Simulation summary

r²SCAN run on Tl2HgSnS4 [I-42m] finished: volume = 26.4 Å³/atom
HSE06 run on Sc2Te3 (scandium(III) telluride) [Fddd] finished: volume = 30.2 Å³/atom; vs lab value: volume = 29.41 Å³/atom (298 K, diffraction)
r²SCAN run on WPt2 [Immm] finished: volume = 15.2 Å³/atom
r²SCAN+rVV10 run on PbICl (lead chloride iodide) [C2/m] finished: volume = 31.9 Å³/atom
r²SCAN run on InS (indium monosulfide) [R3m] finished: volume = 27.5 Å³/atom; vs lab value: InS (Pnnm): volume = 23.29 Å³/atom (diffraction)
r²SCAN+rVV10 run on KN3 (potassium azide) [Pnnm] finished: volume = 19.0 Å³/atom; vs lab value: KN3 (I4/mcm): volume = 16.62 Å³/atom (diffraction)
r²SCAN run on LiMoO3 [P21/c] finished: volume = 10.5 Å³/atom
PBEsol run on TiW2B4 [Immm] finished: volume = 9.4 Å³/atom
r²SCAN run on Ba3ZnMoO7 [Cmcm] finished: volume = 14.8 Å³/atom
r²SCAN run on Ba4SiB9N9F12 [P3] finished: volume = 12.9 Å³/atom
PBE run on La2MgAl3 [R-3m] finished: volume = 23.6 Å³/atom
r²SCAN+rVV10 run on K2Mg3SiAs4 [C222] finished: volume = 25.5 Å³/atom
HSE06 run on Ra2TiO4 [I4/mmm] finished: volume = 16.2 Å³/atom
r²SCAN run on RbNaI2 [R-3m] finished: volume = 41.5 Å³/atom
r²SCAN run on Li2ZnZrO4 [I-4m2] finished: volume = 9.9 Å³/atom
r²SCAN run on cubic lithium antimonide finished: volume = 17.5 Å³/atom; vs lab value: volume = 17.75 Å³/atom (diffraction)